Computed values

Ga3P2Sb [I-4m2] by PW91 => computed smallest valence-to-conduction band gap at the same k-point 0.486 eV [experimental value: Ga3P2Sb (alloy, F-43m): band gap = 1.65 eV (film)]
MoHfSrO6 [F-43m] by PBE0@PBE => computed smallest valence-to-conduction band gap at the same k-point 3.779 eV
ordered Hf0.75Zr0.25O2 [P-43m] by HSE06 => computed smallest valence-to-conduction band gap at the same k-point 5.998 eV
ordered Ga0.5Al0.5N [P3m1], -3% biaxial strain in (0001), no Poisson relaxation by GGA-PBE => computed smallest valence-to-conduction band gap at the same k-point 2.798 eV